Calculations on Zr2ZnN in C2/m with DFT (LDA) yield a formation energy of -1.14 eV/atom. With DFT (r2SCAN), we obtain for the silver aluminum oxide Ag<sub>2</sub>AlO<sub>2</sub> in #164 a net magnetic moment of 0.00 μB/atom. With DFT (r2SCAN), we obtain for the niobium nickel silicide Nb<sub>10</sub>NiSi<sub>5</sub> in #97 a bulk modulus of 201 GPa. Calculations on a (001)-oriented surface of vanadium tungsten oxide V<sub>2</sub>W<sub>3</sub>O<sub>14</sub> in #59 with band alignment in G0W0 (on r2SCAN's bands) yield an ionisation energy by G0W0 of 8.79 eV and an electron affinity by G0W0 at the most stable face of 6.63 eV. With DFT (r2SCAN), we obtain for Ta13VB4C12 in P-3m1 a shear modulus of 228 GPa and a Young's modulus of 556 GPa. Calculations on the magnesium chromium oxide MgCrO<sub>4</sub> in #186 with DFT (r2SCAN) yield a net magnetic moment of 0.00 μB/atom. With DFT (r2SCAN), we obtain for the gadolinium palladium oxide Gd<sub>2</sub>Pd<sub>2</sub>O<sub>7</sub> in #4 a calculated band gap of 0.31 eV. With DFT (r2SCAN), we obtain for the (100) surface of Ir4Si3Te in P21/c a work function of 4.47 eV. With r2SCAN+rVV10, we obtain for wurtzite ZnS a formation energy of -0.97 eV/atom. As measured, ZnS (F-43m) has a formation enthalpy of -206 kJ/mol (298 K, thermochemical tables). Calculations on BaBiO3 in R3 with a learned potential, on slabs that it relaxed and DFT didn't yield a mean surface energy of the equilibrium shape, from slabs that a learned potential relaxed and DFT didn't of 0.70 J/m², a share of the equilibrium shape on its main form of face, from slabs that a learned potential relaxed and DFT didn't of 22 %, a flatness of the equilibrium shape, from slabs that a learned potential relaxed and DFT didn't of 1, an elongation of the equilibrium shape, from slabs that a learned potential relaxed and DFT didn't of 1.06 and a sphericity of the equilibrium shape, from slabs that a learned potential relaxed and DFT didn't of 0.96. With DFT (r2SCAN), we obtain for SrCaBiTaO<sub>6</sub> in #4 a shear modulus of 59 GPa and a Young's modulus of 152 GPa. With DFT (r2SCAN), we obtain for the niobium oxide NbO<sub>2</sub> in #14 a shear modulus of 97 GPa and a Young's modulus of 254 GPa. Measurements on NbO2 (tetragonal, I41/a) find a shear modulus of 97.19 GPa (296 K, Hill average from single-crystal constants, ultrasonic pulse). With DFT (r2SCAN), we obtain for a (11-20)-oriented surface of niobium cobalt germanide Nb<sub>2</sub>Co<sub>3</sub>Ge in #194 a work function of 4.32 eV. Calculations on a (11-1)-oriented surface of NiZn<sub>2</sub> intermetallic in #12 with RPBE (remark: on (11−1), nearest to Ni and Zn) yield a barrier to splitting gaseous CO2 in RPBE of 1.06 eV, a transition-state energy for splitting CO2 in RPBE of 1.06 eV and an energy of CO2's fragments side by side in RPBE of 0.25 eV. Calculations on the iron gallium antimonide Fe<sub>4</sub>GaSb in #189 with DFT (PBEsol) yield a shear modulus of 41 GPa and a Young's modulus of 102 GPa. With DFT (r2SCAN), we obtain for Ca2Ti3Ge4 in P21/c a density of 4.96 g/cm³, a cohesive energy of 4.43 eV/atom and a states at Fermi level of 0.444 per eV per atom. With DFT (r2SCAN), we obtain for the (110) surface of GdAl in Pbcm a work function of 3.15 eV. Calculations on the yttrium magnesium tungsten oxide Y<sub>4</sub>MgW<sub>2</sub>O<sub>12</sub> in #12 with DFT (r2SCAN) yield a volume of 12.8 Å³/atom. With DFT (PBEsol), we obtain for LuFeC2 in Amm2 a shear modulus of 97 GPa and a Young's modulus of 248 GPa. With hybrid DFT (HSE06), we obtain for CsPrTeBr<sub>2</sub> in #62 (remark: 4f levels left out) a calculated least direct gap of 2.69 eV. Calculations on a (20-21)-oriented surface of TaIr<sub>7</sub> intermetallic in #187 with DFT (r2SCAN) yield a surface energy of 2.80 J/m2. Calculations on Tm<sub>4</sub>MgC<sub>2</sub>S<sub>2</sub>Br<sub>2</sub> in #164 with r2SCAN+rVV10 yield a shear modulus of 37 GPa and a Young's modulus of 92 GPa. Calculations on CsSc2ZrTe2 in P4/mmm with DFT (r2SCAN) yield a bulk modulus of 45 GPa. Calculations on a (100)-oriented surface of calcium indium thorium telluride Ca<sub>2</sub>InThTe<sub>4</sub> in #139 with DFT (r2SCAN) (remark: on (100), C next to Th, H to Ca and Th) yield an energy of CH4's fragments side by side in r2SCAN of -0.63 eV. Calculations on Ta2GeC in P63/mmc with DFT (r2SCAN) yield a density of 13.11 g/cm³, an energy above competing phases of 1 meV/atom, a cohesive energy of 7.39 eV/atom and a states at Fermi level of 0.29 per eV per atom. With DFT (r2SCAN), we obtain for the cesium gallium sulfide CsGaS<sub>3</sub> in #14 a volume of 29.9 Å³/atom. Calculations on a (001)-oriented surface of calcium scandium aluminum silicide Ca<sub>3</sub>Sc<sub>3</sub>AlSi<sub>2</sub> in #69 with DFT (r2SCAN) yield a surface energy of 0.52 J/m2. Calculations on rock-salt CsBr in Fm-3m with r2SCAN+rVV10 yield a volume of 47.1 Å³/atom. Calculations on the strontium aluminum oxide Sr<sub>3</sub>Al<sub>2</sub>O<sub>6</sub> in #139 with r2SCAN, without spin-orbit coupling, over all directions yield a mean electron effective mass of 0.68 m_e. Calculations on F substituting for O in rubidium erbium oxide RbErO<sub>2</sub> in #166 with a hydrogen-like model (on r2SCAN's band mass) (remark: a hydrogen-like estimate; 4f levels left out) yield a defect's deepest level by HSE06, from the nearer band edge of 0.04 eV and a dopant donor level below the conduction-band bottom, by HSE06 of 0.04 eV. Calculations on Sc<sub>2</sub>TeSe<sub>2</sub> in #166 with r2SCAN+rVV10 yield a volume of 26.4 Å³/atom. With hybrid DFT (HSE06), we obtain for K2TiSi3O9 in P63/m a calculated band gap of 5.20 eV.